| crystal | symmetry | case | observed | method | remark | result |
|---|---|---|---|---|---|---|
| Br6 K2 Sc1 Tl1 | Fm-3m | at p = 8 GPa | - | DFT (PBEsol) | - | CBM effective mass 0.77 m0 |
| Co1 Fe1 Pt1 | Imm2 | uniaxial [010] strain of +2% | - | DFT (PBEsol) | - | maximum distance from Pt to its first-shell neighbors 2.618 angstrom; mean lateral strain ε_lat -0.776 % |
| Ni3 Pd2 | R-3m | - | - | EAM (force field) | without LO-TO splitting | highest-frequency Γ mode without LO–TO splitting 270 1/cm |
| Ba1 Li4 Mg1 Si2 | Pmm2 | (100) plane strained biaxially by -2.4% | - | DFT (PBEsol) | - | volume 20 A^3/atom |
| gamma-CuI | F-43m | - | band gap = 2.95 eV | SCAN | - | calculated Eg (direct) 1.520 eV |
| Cl2 V1 | C2/m | - | - | WC | - | net magnetic moment μ 0.0 μ_B/atom |
| Ge1 Sn1 | Fmmm | - | - | DFT (r2SCAN) | - | volume 23 A^3/atom |
| Al1 In1 N2 | P3m1 | uniaxial [0001] strain of +3% | - | DFT (PBE) | - | total energy per atom referenced to zero strain 9.098 meV/atom; uniaxial stress σ (positive in tension) 7.710 GPa |
| Cs1 K1 Mg1 Se2 | P-4m2 | - | - | DFT (PBEsol) | - | calculated VBM–CBM gap 1.5 eV |
| C1 Ge1 Si2 | P3m1 | - | - | DFT-LDA | - | near-Fermi-level density of states (DOS, window half-width ≈ 0.4 eV) 0.191 states/eV per atom |
| MnFeCo2Ni4 | Pmm2 | - | - | MACE-MPA-0 (machine-learned potential) | - | enthalpy of formation -0.1 eV atom⁻¹ |
| La1 Ru3 Si2 | P6/mmm | - | - | PET-MAD-S 1.6 (machine-learned potential) | without LO-TO splitting | highest-frequency Γ mode without LO–TO splitting 396 1/cm |
| 2H-MoS2 | - | at p = 1 GPa | - | B3PW91 | - | calculated Eg (direct) 2.761 eV |
| Hf1 N4 Sn1 Sr2 | C2/m | - | - | SevenNet-l3i5 (machine-learned potential) | - | isotropic shear modulus μ (Hill approximation) 78.78 GPa; Young's modulus (Voigt–Reuss–Hill average) 198.4 GPa |
| Ag2 C1 Sr2 Te1 | P-6m2 | - | - | PET-OMat-S (machine-learned potential) | - | enthalpy of formation 0.0 eV atom⁻¹ |
| Li2Ba2Cd3Sn3 | Cm | -1.5% biaxial strain in the (100) plane | - | DFT (PBEsol) | doubtful: the k-mesh, or the interpolation on it, may be too coarse | volume 27 A^3/atom |
| Ge1 N2 O1 Si1 | Cm | uniaxial [010] strain of +2% | - | MACE-MPA-0 (machine-learned potential) | - | volume 13 A^3/atom |
| InAlGa2O6 | Cm | +1.2% uniaxial strain along [100] | - | SevenNet-l3i5 (machine-learned potential) | - | total energy per atom referenced to zero strain 0.672 meV/atom; uniaxial stress σ (positive in tension) 1.533 GPa |
| hcp Cd | P63/mmc | at p = 1.5 GPa | - | DFT (PBEsol) | - | near-Fermi-level density of states (DOS, window half-width ≈ 0.2 eV) 0.215 states/eV per atom; average vF 14.41 10⁵ m/s |
| In1 Te1 | R3m | - | In1 Te1 (I4/mcm): band gap = 0.22 eV (polycrystal, optical absorption) | HSE06+D4 | - | calculated VBM–CBM gap 0.8 eV |
| Si1 Sn1 | P63/mmc | - | - | DFT (PBEsol) | - | near-Fermi-level density of states (DOS, window half-width ≈ 0.2 eV) 0.517 states/eV per atom; average vF 10.60 10⁵ m/s; relative energy vs. the I-4m2 polymorph 42.02 meV/atom |
| Hf1 O8 Ta1 Ti2 | Cmmm | - | - | DFT-LDA | - | maximum spin magnetic moment on a single atom 0.000 μ_B |
| C2 Hf1 Ta1 | Cm | constrained to the HfZrC2 lattice | - | DFT (PBEsol) | - | near-Fermi-level density of states (DOS, window half-width ≈ 0.4 eV) 0.274 states/eV per atom |
| Mg4 O8 Si1 Sn1 | F-43m | - | - | DFT (PBEsol) | - | a-axis lattice constant 8.355 angstrom; crystallographic density Dx 4.236 g/cm^3; average nearest-neighbor distance 1.873 angstrom; shortest Si nearest-neighbour distance 1.698 angstrom; maximum distance from Si to its first-shell neighbors 1.698 angstrom |
| TiTaN2 | R-3m | - | - | DFT (PBE) | without LO-TO splitting | highest-frequency Γ mode without LO–TO splitting 536 1/cm |
| AuMnSb | F-43m | - | - | DFT (PBEsol) | not the ground state | net magnetic moment μ 1.6 μ_B/atom |
| C3 Hf1 Ta1 V1 | C2/c | - | - | WC | - | near-Fermi-level density of states (DOS, window half-width ≈ 0.4 eV) 0.421 states/eV per atom |
| Zr4AlCd | P-6m2 | - | - | DFT (PBE) | - | near-Fermi-level density of states (DOS, window half-width ≈ 0.2 eV) 0.854 states/eV per atom |
| rhombohedral RbGeI3 | R3m | (10-10) plane strained biaxially by +3%, remaining dimensions unchanged | - | DFT (PBEsol) | doubtful: the k-mesh, or the interpolation on it, may be too coarse | calculated VBM–CBM gap 0.6 eV |
| wurtzite CdSe | P63mc | - | bulk modulus = 55 GPa | DFT-LDA | - | bulk elastic modulus 61 GPa |
| In2 Li1 | P-3m1 | - | - | revPBE | doubtful: the k-mesh, or the interpolation on it, may be too coarse | near-Fermi-level density of states (DOS, window half-width ≈ 0.2 eV) 0.307 states/eV per atom; average vF 9.361 10⁵ m/s |
| ReSb4 | P-1 | +0.5% biaxial strain in the (100) plane | - | DFT (PBE) | - | near-Fermi-level density of states (DOS, window half-width ≈ 0.2 eV) 0.344 states/eV per atom |